First-principles data

Experiment gives BaTiO3 (Amm2) a volume of 12.85 Å³/atom (diffraction). With PET-OMAD-S (machine-learned potential), we obtain for BTO (BaTiO3) (No. 38) a V/N of 12.8 Å3/atom.

As measured, AlTaO4 (C2/m) has a volume of 11.73 Å³/atom (diffraction). Calculations on aluminum tantalate (AlTaO4) (No. 2) (53% unlike-species pairs, P-1 ordering) with DFT-PBE yield a V/N of 12.2 Å3/atom.